Computed values

MACE-MPA-0 (machine-learned potential) gives rhombohedral ordered Sn₀.₂₅Ge₀.₇₅ (R3m) a mean atomic volume of 26.2 A^3/atom. PBEsol+D3 predicts that Zn2SO (P-4m2) has a mean atomic volume of 15.0 A^3/atom. DFT-PBEsol gives ZrTaW2Si8 (C222) a mean atomic volume of 14.3 A^3/atom. rev-vdW-DF2 gives monoclinic PdTaNbS₆ (Cm) a mean atomic volume of 19.2 A^3/atom. PET-MAD-S 1.6 (machine-learned potential) predicts that orthorhombic ordered Hf₁.₅Zr₁.₅CN₂ (Amm2) has a mean atomic volume of 12.2 A^3/atom. PET-OMat-S (machine-learned potential) predicts that CoIr (P4/mmm) has a mean atomic volume of 12.6 A^3/atom. DFT (LDA) predicts that In2GaAlSbAs3 (Pmm2) has a mean atomic volume of 26.2 A^3/atom. DFT-PBEsol gives orthorhombic ordered PbS₀.₇₅Se₀.₂₅ (Pmmm) a mean atomic volume of 26.4 A^3/atom. DFT-PBEsol predicts that altaite (PbTe) has a mean atomic volume of 33.3 A^3/atom. Experimentally, it has a volume of 33.61 Å³/atom (298 K, diffraction). DFT-r2SCAN predicts that cubic ordered PtAl₁.₅Ga₀.₅ (Pn3̄m) has a mean atomic volume of 17.2 A^3/atom. DFT-PBEsol gives tetragonal VCr₂O₆ (P4₂/mnm) a mean atomic volume of 9.5 A^3/atom. PET-OMat-S (machine-learned potential) gives orthorhombic NiGe (Pmmn) a mean atomic volume of 13.3 A^3/atom. Experiment gives NiGe (Pnma) a volume of 13.40 Å³/atom (diffraction). DFT-r2SCAN gives trigonal In₅GaP₃As₃ (P31m) a mean atomic volume of 26.1 A^3/atom. DFT-PBEsol predicts that monoclinic ScAl₅N₆ (C2/m) has a mean atomic volume of 8.8 A^3/atom. MACE-MPA-0 (machine-learned potential) gives rhombohedral LiOsO₃ (R3̄c) a mean atomic volume of 10.0 A^3/atom. DFT-PBE gives rhombohedral ordered CdSe₀.₅Te₀.₅ (R3m) a mean atomic volume of 32.9 A^3/atom. DFT-r2SCAN gives cubic CdO (F4̄3m) a mean atomic volume of 16.3 A^3/atom. Experiment gives CdO (Fm-3m) a volume of 12.94 Å³/atom (diffraction). DFT-r2SCAN gives zinc-blende SnC (F-43m) a mean atomic volume of 16.1 A^3/atom. PET-OMat-S (machine-learned potential) gives monoclinic ordered In₀.₆Al₀.₄P₀.₆As₀.₄ (Cm) a mean atomic volume of 25.1 A^3/atom. DFT-PBE predicts that ilmenite-type NaNbO₃ has a mean atomic volume of 13.3 A^3/atom. In the lab, NaNbO3 (R-3) shows a volume of 12.83 Å³/atom (diffraction). DFT (LDA) predicts that CaCu5-type LaNi₅ has a mean atomic volume of 13.3 A^3/atom. When LaNi5 (P6/mmm) is measured, the volume is 14.42 Å³/atom (diffraction). PET-OMat-S (machine-learned potential) gives tetragonal LaPt₂Si₂ (P4/nmm) a mean atomic volume of 18.5 A^3/atom. Stillinger-Weber (force field) gives Hg3ZnSeSTe2 (Cm) a mean atomic volume of 28.4 A^3/atom. DFT-r2SCAN gives cubic B₄SbP₃ (P4̄3m) a mean atomic volume of 13.1 A^3/atom.